Simulation summary

La2Zn3 (space group P-3m1) by HSEsol+SOC => calculated bandgap 0.00 eV
HfZr2TiO8 (space group I-42m), -1% biaxial strain in the (001) plane by PBEsol+DMFT => calculated bandgap 4.96 eV
ZnPd5As (space group P4/mmm), on the lattice of MgPd5As by DFT-r2SCAN => calculated bandgap 0.00 eV
Al5N2P3 (space group R3m) by GW (G0W0 from HSE06) => calculated bandgap 1.24 eV
ditin trisulfide (space group C2/m) by evGW0@r2SCAN => calculated bandgap 0.82 eV [measured: Sn2S3 (Pnma): band gap 1.1 eV (single crystal, XPS and inverse photoemission)]
columbium (space group R-3m) by DFT-r2SCAN => calculated bandgap 0.00 eV [measured: Nb (Im-3m): band gap 0 eV (a metal, no gap)]
Al4TeS3 (space group Cm) by rVV10 => calculated bandgap 1.35 eV
t-lanthanum orthovanadate by DFT-HSE06 => calculated bandgap 4.58 eV [measured: LaVO4 (monoclinic monazite, P21/c): band gap 3.5 eV (powder)]